First-principles data

Q: What does B3LYP give for ZrLa₂S₅ (space group Pnma)?
A: The unit-cell parameter a is 11.944 angstrom, the unit-cell edge length b is 8.210 angstrom and the lattice constant c is 7.581 angstrom.
When it is measured, a = 11.478, b = 8.201, c = 7.38 Å (100 K, diffraction, on the paper's own axes).

Q: What does GGA-PBEsol give for ZrCa₃Si₂O₉ (space group P2₁/c)?
A: The unit-cell parameter a is 7.355 angstrom, the unit-cell edge length b is 10.164 angstrom, the lattice constant c is 10.381 angstrom and the unit cell parameter beta is 91.12 deg.

Task: estimate the vdW-DF3-opt2 result for CsCeCdSe3 (space group Cmcm).
Answer: unit-cell parameter a 4.383 angstrom, unit-cell edge length b 15.667 angstrom and lattice constant c 11.336 angstrom
In experiments on it, a = 4.388, b = 15.758, c = 11.424 Å (153 K, diffraction, on the paper's own axes).

Q: What does MS2 give for cubic Laves phase Cr₂Nb?
A: The unit-cell parameter a is 6.897 angstrom.
In the lab, Cr2Nb (Fd-3m) shows a = 6.95 Å (MgCu2 type).

Task: estimate the PBE+D3 result for NbCo3 (space group P63mc).
Answer: unit-cell parameter a 4.660 angstrom and lattice constant c 15.268 angstrom

Q: What does RPBE give for C40 TaSi₂ (space group P6₄22)?
A: The unit-cell parameter a is 4.829 angstrom and the lattice constant c is 6.625 angstrom.
Experiment gives it a = 4.773, c = 6.552 Å (CrSi2 type).

Task: estimate the r²SCAN+rVV10 result for AsI₃ (space group R-3).
Answer: unit-cell parameter a 7.156 angstrom and lattice constant c 20.419 angstrom
Measurements on it find a = 7.248, c = 21.548 Å (rhombohedral).

Q: What does GGA-PBEsol give for cubic CsSnCl3 (space group Pm-3m)?
A: The unit-cell parameter a is 5.513 angstrom.
Experimentally, it has a = 5.589 Å (powder XRD).

Q: What does r²SCAN+D4 give for PbCsI₂Br (space group Pnma)?
A: The unit-cell parameter a is 8.994 angstrom, the unit-cell edge length b is 11.646 angstrom and the lattice constant c is 8.636 angstrom.

Task: estimate the BLYP result for beta-Na₂S₂.
Answer: unit-cell parameter a 4.557 angstrom and lattice constant c 10.551 angstrom
Experiment gives it a = 4.494, c = 10.228 Å (X-ray rotation and powder photographs).

Task: estimate the SCAN result for InYBa₂Te₅ (space group Cmc2₁).
Answer: unit-cell parameter a 4.562 angstrom, unit-cell edge length b 20.446 angstrom and lattice constant c 14.270 angstrom
Experimentally, it has a = 4.514, b = 20.087, c = 14.093 Å (153 K, X-ray diffraction, on the paper's own axes).

Q: What does rev-vdW-DF2 give for ZrBa₂S₄ (space group I4/mmm)?
A: The unit-cell parameter a is 4.952 angstrom and the lattice constant c is 15.731 angstrom.
Experimentally, it has a = 4.854, c = 15.911 Å (single crystal, 100 K, single-crystal X-ray diffraction).

Q: What does LDA give for PdGd (space group Cmcm)?
A: The unit-cell parameter a is 3.674 angstrom, the unit-cell edge length b is 10.405 angstrom and the lattice constant c is 4.451 angstrom.
Measurements on it find a = 3.736, b = 10.55, c = 4.548 Å (diffraction, on the paper's own axes).

Q: What does r²SCAN+rVV10 give for RuO2 (space group Pa-3)?
A: The unit-cell parameter a is 4.834 angstrom.
Experimentally, it has a = 4.859 Å (time-of-flight neutron powder diffraction).

Q: What does revPBE+D3 give for In₂EuAs₂ (space group P6₃/mmc)?
A: The unit-cell parameter a is 4.205 angstrom and the lattice constant c is 17.629 angstrom.
As measured, it has a = 4.207, c = 17.889 Å (90 K, diffraction).

Q: What does PBE0 give for CaC2 (space group I4/mmm)?
A: The unit-cell parameter a is 3.878 angstrom and the lattice constant c is 6.384 angstrom.
In the lab, it shows a = 3.88, c = 6.38 Å (C11).

Task: estimate the GGA-PBEsol result for BiSeI (space group Pnma).
Answer: unit-cell parameter a 8.628 angstrom, unit-cell edge length b 4.185 angstrom and lattice constant c 10.638 angstrom
As measured, it has a = 8.707, b = 4.22, c = 10.584 Å (on the paper's own axes).

Task: estimate the LAK result for full-Heusler SnTiPd₂.
Answer: unit-cell parameter a 6.531 angstrom
Experimentally, it has a = 6.335 Å (cubic MnCu2Al-type full Heusler, 300 K, powder XRD).

Q: What does HSEsol give for Heusler SnMnPd₂?
A: The unit-cell parameter a is 6.355 angstrom.
In experiments on it, a = 6.383 Å (L2_1).

Q: What does OFR2 give for ThSi (space group Pnma)?
A: The unit-cell parameter a is 7.910 angstrom, the unit-cell edge length b is 4.116 angstrom and the lattice constant c is 5.861 angstrom.
Experiment gives it a = 7.88, b = 4.15, c = 5.89 Å (diffraction, on the paper's own axes).

Task: estimate the GGA-PBEsol result for beryllonite (BeNaPO₄).
Answer: unit-cell parameter a 8.145 angstrom, unit-cell edge length b 7.819 angstrom, lattice constant c 16.373 angstrom and unit cell parameter beta 119.76 deg

Q: What does r²SCAN+D3 give for SrMgF4 (space group P21)?
A: The unit-cell parameter a is 7.425 angstrom, the unit-cell edge length b is 16.843 angstrom, the lattice constant c is 7.775 angstrom and the unit cell parameter beta is 105.03 deg.

Task: estimate the revTPSS result for CrSmO₃ (space group Pnma).
Answer: unit-cell parameter a 5.531 angstrom, unit-cell edge length b 7.639 angstrom and lattice constant c 5.337 angstrom
Experiment gives it a = 5.501, b = 7.645, c = 5.368 Å (polycrystal, 295 K, powder X-ray diffraction, on the paper's own axes).

Task: estimate the optB88-vdW result for CaB₃O₃(OH)₅·4H₂O (space group P2₁/c) (remark: it relaxed far from the starting structure).
Answer: unit-cell parameter a 8.357 angstrom, unit-cell edge length b 11.394 angstrom, lattice constant c 10.908 angstrom and unit cell parameter beta 113.12 deg

Task: estimate the LAK result for marcasite-type OsP2 (space group Pnnm).
Answer: unit-cell parameter a 5.110 angstrom, unit-cell edge length b 5.933 angstrom and lattice constant c 2.969 angstrom
Experimentally, it has a = 5.084, b = 5.874, c = 2.904 Å (120 K, diffraction, on the paper's own axes).

Q: What does GGA-PBE give for antifluorite K₂Te?
A: The unit-cell parameter a is 8.232 angstrom.
Measurements on it find a = 8.168 Å (antifluorite).

Q: What does HSE give for USi₃ (space group Pm-3m)?
A: The unit-cell parameter a is 4.019 angstrom.
When it is measured, a = 4.035 Å (Cu3Au type).

Q: What does HSE06+D3 give for rhombohedral BiFeO3 (space group R3c)?
A: The unit-cell parameter a is 5.533 angstrom and the lattice constant c is 13.727 angstrom.
Experimentally, BiFeO3 (R3c) has a = 5.572, c = 13.853 Å (295 K, X-ray powder diffraction).

Q: What does rev-vdW-DF2 give for Pd₃Gd (space group Pm-3m)?
A: The unit-cell parameter a is 4.113 angstrom.
As measured, it has a = 4.092 Å (cubic AuCu3 type, 300 K, powder X-ray diffraction).

Q: What does RPBE give for Sc5Sn3 (space group P63/mcm)?
A: The unit-cell parameter a is 8.533 angstrom and the lattice constant c is 6.164 angstrom.
Measurements on it find a = 8.35, c = 6.055 Å (diffraction).

Q: What does AM05 give for spinel Co₂ZnO₄?
A: The unit-cell parameter a is 8.045 angstrom.
As measured, it has a = 8.124 Å (spinel).

Task: estimate the r²SCAN+D3 result for melonite (NiTe₂).
Answer: unit-cell parameter a 3.846 angstrom and lattice constant c 5.251 angstrom
Experiment gives it a = 3.869, c = 5.308 Å (melonite, cadmium iodide type).